{"compound": "SiS₂", "space_group": "P6₂22", "method": "DFT-PBEsol", "remark": "without LO-TO splitting", "highest Γ-point phonon frequency [cm⁻¹]": 569, "measured": "SiS2 (bulk chain structure of edge-sharing tetrahedra, Ibam): highest zone-centre phonon 630 cm⁻¹ (Raman)"}
{"compound": "half-Heusler MnNiSb", "space_group": "F4̄3m", "method": "DFT-PBE", "DOS within ~0.2 eV of E_F [states/eV per atom]": 0.251, "average Fermi velocity [10⁵ m/s]": 7.951, "near-E_F spin polarization [%]": 94.46, "largest atomic spin magnetic moment [μB]": 3.686, "measured": "ordered moment 3.79 μB (for Mn, at 15 K, by polarised neutron scattering)"}
{"compound": "ordered In₀.₅Ga₀.₅Bi", "space_group": "R3m", "method": "DFT (LDA)", "cell volume per atom [Å3/atom]": 33.4}
{"compound": "α-K₂CO₃", "method": "DFT (r2SCAN)", "remark": "doubtful", "hole conductivity effective mass (directional harmonic mean) [m₀]": 3.257}
{"compound": "HfTi2C3", "space_group": "I4/mmm", "method": "DFT-PBE", "lowest zone-center optical phonon frequency (negative if imaginary) [cm⁻¹]": 174.8}
{"compound": "YPb₃", "space_group": "Pm3̄m", "method": "SCAN", "computed band gap [eV]": 0.00, "measured": "band gap 0 eV (L1_2, a metal, no gap)"}
{"compound": "InGaNAs", "space_group": "P3m1", "method": "PET-OMat-S (machine-learned potential)", "lowest zone-center optical phonon frequency (negative if imaginary) [cm⁻¹]": 63.99}
{"compound": "NiPdGe₂Co₄O₈", "space_group": "C2/m", "method": "MACE-MPA-0 (machine-learned potential)", "bulk elastic modulus [GPa]": 154}